Calculated properties

At the r²SCAN level, Y3VCo8 (R3m) (remark: doubtful) shows a V/N of 14.7 Å³ per atom.

At the GGA-PBEsol level, Ag2MgSiO4 (I-4) (at 2 GPa) shows a V/N of 12.6 Å³ per atom.

According to GGA-PBEsol, Al5Sb3Se3 (Pmm2) (+1.6% uniaxial strain along [010]) has a V/N of 28.3 Å³ per atom.

At the GFN1-xTB (tight binding) level, Ge3Si3C2 (Pm) (+1.5% (001) biaxial strain) shows a V/N of 18.2 Å³ per atom.

According to r²SCAN, Hf4InGa (Cmmm) (uniaxial [010] strain of +1.2%) has a V/N of 20.8 Å³ per atom.

According to r²SCAN, Ga4AlP2As3 (Imm2) (+2.4% (010) biaxial strain) has a V/N of 22.5 Å³ per atom.

At the SevenNet-l3i5 (machine-learned potential) level, NbRu3 (I4/mmm) (uniaxial [001] strain of -2.4%) shows a V/N of 15.0 Å³ per atom.

At the PET-MAD-S 1.6 (machine-learned potential) level, AuZn2Ag (P4/mmm) shows a V/N of 15.6 Å³ per atom. When AuZn2Ag (Fm-3m) is measured, the volume is 15.60 Å³/atom (diffraction).

At the rev-vdW-DF2 level, Cr2Ga2SeS5 (Cm) (no spin) shows a V/N of 17.8 Å³ per atom.

According to r²SCAN, In3N2Sb (P31m) (+1% uniaxial strain along [0001]) has a V/N of 21.1 Å³ per atom.

At the PET-MAD-S 1.6+D3(BJ) (machine-learned potential) level, SbSeI (Pnma) (+1.5% biaxial strain in the (001) plane) shows a V/N of 32.4 Å³ per atom. In the lab, unstrained SbSeI (Pnma) shows a volume of 31.15 Å³/atom (diffraction).

According to r²SCAN, HfTa2WO10 (P4) (at 10 GPa) has a V/N of 12.1 Å³ per atom.

According to DFT-LDA, Hg2Cd5S7 (I-4m2) has a V/N of 23.8 Å³ per atom.

According to GGA-PBEsol, Sc2CoGa (P4/mmm) has a V/N of 16.5 Å³ per atom.

According to revTPSS, SrPtH4 (Immm) has a V/N of 12.1 Å³ per atom.

At the Stillinger-Weber (force field) level, Hg3ZnS4 (Amm2) shows a V/N of 23.7 Å³ per atom.

At the GGA-PBEsol level, Fe2Pd3 (Cmcm) (magnetic configuration: parallel) shows a V/N of 13.5 Å³ per atom.

According to optB88-vdW, Cs2AuH5 (I4mm) (-3% (001) biaxial strain) has a V/N of 21.5 Å³ per atom.

At the GGA-PBEsol level, Mo2Co3Al (Cmmm) shows a V/N of 12.2 Å³ per atom.

According to GGA-PBEsol, B4PAsSb2 (Pmm2) has a V/N of 15.1 Å³ per atom.

At the SevenNet-0 (machine-learned potential) level, Zn5In2O8 (I-4m2) shows a V/N of 14.1 Å³ per atom.

According to GGA-PBEsol, Pb7Se3Te4 (R-3m) has a V/N of 31.2 Å³ per atom.

According to r²SCAN, Cu2ZnGeS4 (copper zinc germanium sulfide) (Ama2) (-3% (001) biaxial strain) has a V/N of 18.1 Å³ per atom.

According to GGA-PBEsol, NiCr2SnO6 (R3) (-0.75% (11-20) biaxial strain) has a V/N of 10.1 Å³ per atom.